First-principles data

| Formula | Space group | Theory | Remark | E_f [eV per atom] | experiment |
|---|---|---|---|---|---|
| Ru3Al2 | P-6m2 | PET-OMat-S (machine-learned potential) | - | -0.10 | - |
| Ta11V2Co13 | R-3m | GGA-PBE | - | -0.24 | - |
| hafnium titanate | Pc | GGA-PBE | doubtful: it includes the strain energy of another functional's geometry | -3.29 | HfTiO4 (orthorhombic alpha-PbO2 type, disordered, Pbcn): formation enthalpy = -3.513 eV/atom (powder, 298 K, oxide-melt solution calorimetry with tabulated oxide enthalpies) |
| CsCl-type LiAg | Pm-3m | GGA-PBE | - | -0.23 | - |